First-principles data

Compound; Space group; Case; Theory; Result; expt.
K2Mg2SbP; P4mm; 1 + 1 superlattice; PET-OMAD-S (machine-learned potential); "isotropic shear modulus μ (Hill approximation) 16.89 GPa; VRH Young's modulus 41.35 GPa; max. Γ phonon freq. (computed cell) 297.3 1/cm; Poisson's ratio from the Hill-averaged bulk and shear moduli 0.224; aggregate compressional wave velocity VP 4.130 km s⁻¹; transverse sound velocity vt of the polycrystalline aggregate 2.462 km s⁻¹"; -
Ag-Al compound Ag2Al; I4/mmm, no. 139; -; r²SCAN; "density of states within about 0.2 eV of the Fermi energy 0.209 states/eV per atom; mean magnitude of the group velocity on the Fermi surface 12.54 10⁵ m/s"; -
cubic Al3Zr; -; -; HSE; cell volume per atom 17.0 Å3/atom; Al3Zr (I4/mmm): volume = 17.28 Å³/atom (diffraction)
LiInTe2; P-3m1; -; GGA-PBEsol; "elastic tensor component C44 11.04 GPa; Poisson's ratio from the Hill-averaged bulk and shear moduli 0.316; aggregate compressional wave velocity VP 3.056 km s⁻¹; transverse sound velocity vt of the polycrystalline aggregate 1.584 km s⁻¹; θD from the mean sound velocity 177.8 K"; -